{"compound": "Zr₃MoN₄", "space_group": "Cmmm, orthorhombic", "system": "under an applied pressure of 12 GPa", "method": "GGA-PBEsol", "average DOS within approximately ±0.2 eV of the Fermi level [states/eV per atom]": 0.308}
{"compound": "rocksalt scandium mononitride", "method": "DFT-LDA", "average DOS within approximately ±0.2 eV of the Fermi level [states/eV per atom]": 0.034, "VRH shear modulus G [GPa]": 178.0, "Young's modulus E in the Hill approximation [GPa]": 424.4, "second-order elastic constant C11 [GPa]": 469.5, "second-order elastic constant C12 [GPa]": 110.1, "second-order elastic constant C44 [GPa]": 176.8}
{"compound": "NbMoSe₄", "space_group": "P6̄m2, hexagonal", "system": "+1.5% biaxial strain parallel to (0001)", "method": "GGA-PBEsol", "average DOS within approximately ±0.2 eV of the Fermi level [states/eV per atom]": 0.481}
{"compound": "Co2Ni2GeSi3", "space_group": "Pm", "method": "rSCAN", "average DOS within approximately ±0.2 eV of the Fermi level [states/eV per atom]": 0.309}
{"compound": "Ti₂Ru₄IrAl₃", "space_group": "P4mm, tetragonal", "system": "-2.4% biaxial strain parallel to (001)", "method": "GGA-PBEsol", "remark": "doubtful: the k-mesh, or the interpolation on it, may be too coarse", "average DOS within approximately ±0.2 eV of the Fermi level [states/eV per atom]": 0.440}
{"compound": "gallium-II", "space_group": "I4̄3d, cubic", "method": "PBE+D4", "average DOS within approximately ±0.2 eV of the Fermi level [states/eV per atom]": 0.396}
{"compound": "Ni₂InSb", "space_group": "Pmn2₁, orthorhombic", "system": "uniaxial strain ∥ [010]: +1.5%", "method": "GGA-PBE", "average DOS within approximately ±0.2 eV of the Fermi level [states/eV per atom]": 0.401}
{"compound": "Ta₃W₃N₄", "space_group": "P4mm, tetragonal", "system": "uniaxially strained by +1% along [110], zero transverse strain", "method": "r²SCAN", "average DOS within approximately ±0.2 eV of the Fermi level [states/eV per atom]": 0.280, "strain energy Es [meV atom⁻¹]": 2.410, "uniaxial stress (+ tensile, − compressive) [GPa]": 6.842}
{"compound": "Ru₂Ni", "space_group": "P4/nmm, tetragonal", "system": "-2% biaxial strain parallel to (100)", "method": "vdW-DF", "average DOS within approximately ±0.2 eV of the Fermi level [states/eV per atom]": 1.269}
{"compound": "WMn₂Al", "space_group": "Fm3̄m, cubic", "method": "WC", "average DOS within approximately ±0.2 eV of the Fermi level [states/eV per atom]": 0.787, "average Fermi velocity [10⁵ m/s]": 2.288, "spin polarisation in the vicinity of the Fermi level [%]": -67.22, "largest on-site spin moment [Bohr magnetons]": 0.554}
{"compound": "Hf3Al5", "space_group": "Pmmm", "method": "GGA-PBE", "average DOS within approximately ±0.2 eV of the Fermi level [states/eV per atom]": 0.473}
{"compound": "Cu₃Sn", "space_group": "P6₃/mmc, hexagonal", "method": "DFT-LDA", "remark": "doubtful", "average DOS within approximately ±0.2 eV of the Fermi level [states/eV per atom]": 0.279}
{"compound": "PbAl₂SnO₆", "space_group": "P4/mmm, tetragonal", "system": "with the lattice vectors of PbRu₂SnO₆", "method": "r²SCAN", "average DOS within approximately ±0.2 eV of the Fermi level [states/eV per atom]": 0.294}
{"compound": "ZrTi₂N₃", "space_group": "P3̄m1, trigonal", "system": "with the lattice vectors of ZrV₂N₃", "method": "GGA-PBEsol", "average DOS within approximately ±0.2 eV of the Fermi level [states/eV per atom]": 0.331}
{"compound": "HfZrNb2N4", "space_group": "P2/m", "method": "GGA-PBE", "average DOS within approximately ±0.2 eV of the Fermi level [states/eV per atom]": 0.349}
{"compound": "monoclinic cupric fluoride", "system": "uniaxial strain ∥ [001]: -4.5%", "method": "GGA-PBE", "remark": "not the ground state; doubtful", "average DOS within approximately ±0.2 eV of the Fermi level [states/eV per atom]": 0.187, "spin polarisation in the vicinity of the Fermi level [%]": -27.58, "largest on-site spin moment [Bohr magnetons]": 0.718, "strain energy Es [meV atom⁻¹]": 6.432, "uniaxial stress (+ tensile, − compressive) [GPa]": -3.699, "experiment": "CuF2 (P21/c): ordered moment = 0.75 μB (for Cu, at 1.9 K, by neutron diffraction, on a powder)"}
{"compound": "AgAu₃InBi", "space_group": "P6̄m2, hexagonal", "method": "DFT-LDA", "average DOS within approximately ±0.2 eV of the Fermi level [states/eV per atom]": 0.364}
{"compound": "AgInGa2C2", "space_group": "P-3m1", "system": "at 3 GPa", "method": "r²SCAN", "average DOS within approximately ±0.2 eV of the Fermi level [states/eV per atom]": 0.221}
{"compound": "hafnium monocarbide", "space_group": "Fm3̄m, cubic", "system": "with the lattice vectors of TiC", "method": "WC", "average DOS within approximately ±0.2 eV of the Fermi level [states/eV per atom]": 0.122, "VRH shear modulus G [GPa]": 290.9, "Young's modulus E in the Hill approximation [GPa]": 740.1, "second-order elastic constant C11 [GPa]": 1176, "second-order elastic constant C12 [GPa]": 224.2, "second-order elastic constant C44 [GPa]": 206.9, "experiment": "unstrained HfC (NaCl type, Fm-3m): shear modulus = 182 GPa (298 K, sample density 11.94 g/cm3, not fully dense); unstrained HfC (rocksalt, Fm-3m): Young's modulus = 420 GPa (298 K)"}
{"compound": "Ti₂PdNiSi₄", "space_group": "Pm, monoclinic", "system": "[010], [001] shear strain component = +4.5%", "method": "GGA-PBEsol", "remark": "doubtful", "average DOS within approximately ±0.2 eV of the Fermi level [states/eV per atom]": 0.334}
{"compound": "Y₄PTe₃", "space_group": "Pm3̄m, cubic", "method": "optB88-vdW", "remark": "doubtful", "average DOS within approximately ±0.2 eV of the Fermi level [states/eV per atom]": 0.553}
{"compound": "beta-dichromium nitride", "system": "+1.5% biaxial strain parallel to (0001)", "method": "GGA-PBEsol", "average DOS within approximately ±0.2 eV of the Fermi level [states/eV per atom]": 0.983, "strain energy Es [meV atom⁻¹]": 5.307, "mean in-plane stress σ∥ (positive = tensile) [GPa]": 6.045}
{"compound": "AuTlCl₄", "space_group": "C2/m, monoclinic", "method": "RPBE", "remark": "doubtful", "average DOS within approximately ±0.2 eV of the Fermi level [states/eV per atom]": 0.337}
{"compound": "TiTaC₂", "space_group": "R3̄m, rhombohedral", "method": "DFT-LDA", "average DOS within approximately ±0.2 eV of the Fermi level [states/eV per atom]": 0.296, "average Fermi velocity [10⁵ m/s]": 6.715}